DFT results

| Compound | Space group | System | Method | Calculated band gap Eg [eV] | observed |
|---|---|---|---|---|---|
| TiNbCN | P4mm | - | HSEsol+SOC | 0.00 | - |
| TaNi6In | P-6m2 | - | HISS | 0.00 | - |
| cubic aluminum phosphide | - | -0.5% equibiaxial strain in (110) | r2SCANh | 2.34 | unstrained AlP (F-43m): band gap 2.5 eV (4 K, excitonic edge of the indirect gap) |
| SrMgO2 | P4/mmm | - | WC | 1.87 | - |
| ZrPdIn | Cmcm | - | HISS | 0.00 | - |
| Sc3GeSe2 | Immm | +3% uniaxial strain along [100], other dimensions held | HSE12 | 0.00 | - |
| ceria (CeO2) | Fm-3m | +1.5% uniaxial strain along [001], other dimensions held | SOGGA | 1.94 | unstrained CeO2 (Fm-3m): band gap 3.19 eV |
| W4VC5 | P-6m2 | - | HSE06 hybrid DFT | 0.00 | - |
| MgRuPtAl | F4̄3m | - | HSE06 hybrid DFT | 0.00 | - |
| TiMoCN | R-3m | on the lattice of TiNbCN | HISS+SOC | 0.00 | - |
| ε-Cu₃Sn | Pmmn | - | LDA (VWN) | 0.00 | Cu3Sn (phase not stated): band gap 0 eV (a metal, no gap) |
| thorium nitride fluoride | R3̄m | biaxially strained by +2.25% in the (0001) plane, cell otherwise fixed | GGA-PBEsol | 2.22 | unstrained ThNF (R-3m): band gap 3.0 eV (approximate experimental value) |
| PbHg₃TeSe₃ | Cm | - | GW (G0W0 from r2SCAN) | 1.50 | - |
| BeInAlTeSe₃ | P1 | under 6 GPa | HSE06 hybrid DFT | 2.35 | - |
| Ba₄Ge₂SeS₇ | P1 | lattice fixed to that of Ba₄Si₂SeS₇ | PBEsol+D3(BJ) | 2.19 | - |
| Nb₄InC₂Te | P6̄m2 | - | r2SCAN meta-GGA | 0.00 | - |